Compound & Symmetry & Functional & Cell volume per atom [Å3/atom] & expt. \\
\hline
caesium tetraiodoferrate(III) (CsFeI4) & Pnma, #62 & r²SCAN+U+rVV10 & 45.6 & CsFeI4 (P21/c): volume = 43.56 Å³/atom (diffraction) \\
CoAsO4 & Pmn2_1, #31 & r²SCAN+U & 10.9 & - \\
Cd3NaSeI5 & Cm, #8 & HSE06 & 43.5 & - \\
Cr3Mn2S6 & C2/m, #12 & r²SCAN & 17.6 & - \\
CsIF & R-3m, #166 & r²SCAN+rVV10 & 39.2 & - \\
Bi7Pd3Cs2 & P6mm, #183 & r²SCAN & 36.1 & - \\
PtCaGe & Pnma, #62 & r²SCAN & 19.6 & volume = 19.59 Å³/atom (diffraction) \\
Bi2PdO2S2 & Immm & HSE06 & 18.2 & - \\
Ga2Pt5Mn4 & P4mm, #99 & r²SCAN & 15.6 & - \\
HoIn & Pm-3m & r²SCAN & 25.8 & volume = 26.88 Å³/atom (diffraction) \\
Pa2FeSi3 & Imm2 & r²SCAN & 18.2 & - \\
TaUN3 & Pnma, #62 & PBE & 12.2 & - \\
V2AgS4 & I4_1/amd, #141 & r²SCAN & 18.8 & - \\
LiAu3S2 & Pccm & r²SCAN+rVV10 & 20.9 & - \\
TaInSr2O6 & C2/m, #12 & HSE06 & 13.4 & volume = 13.61 Å³/atom (diffraction) \\
Ca2SrP2 & P-3m1, #164 & r²SCANh & 28.6 & - \\
Pt5FeAs & P4/mmm, #123 & r²SCAN & 15.6 & - \\
RaPaUO6 & P4/nmm & r²SCAN+U & 18.2 & - \\
GaAuTl2Se4 & I4/mcm, #140 & r²SCAN+rVV10 & 26.3 & - \\
PbSr2S3 & P-3m1, #164 & r²SCAN+rVV10 & 27.0 & - \\
dipotassium hexafluororhenate (K2ReF6) & P-3m1, #164 & PBE & 16.2 & volume = 15.34 Å³/atom (diffraction) \\
InIr & P6_3/mmc, #194 & PBE & 20.9 & - \\
Gd3Mg & I4/mmm & PBE & 30.5 & - \\
chalcopyrite lithium indium ditelluride & - & PBE & 34.1 & - \\
WScO4 & P-1, #2 & r²SCAN & 11.5 & - \\
HgSrO2 & P2/c, #13 & r²SCAN & 18.8 & HgSrO2 (P3221): volume = 20.14 Å³/atom (diffraction) \\
NiFe3YB & P6/mmm, #191 & r²SCAN & 13.1 & - \\
Ti2TaAlC2 & P63/mmc & r²SCAN & 13.0 & - \\
LaLi2Te2 & I4/mmm, #139 & PBE & 24.9 & - \\
HfLuSbO6 & P-31c, #163 & r²SCANh & 12.3 & - \\
CaNaSbO4 & P2/m, #10 & r²SCAN & 12.7 & - \\
CdMgS2 & Pmc2_1, #26 & r²SCANh & 23.9 & - \\